DFT results

CS₁₄ (R3̄m), under 3 GPa pressure; r2SCAN+D4 (remark: doubtful); electron band mass: 1.26 m_0
Se (R-3m); HSE06+D3(BJ); cell volume per atom: 24.1 Å³/atom; vs measured: Se (P21/c): volume 29.25 Å³/atom (150 K, diffraction)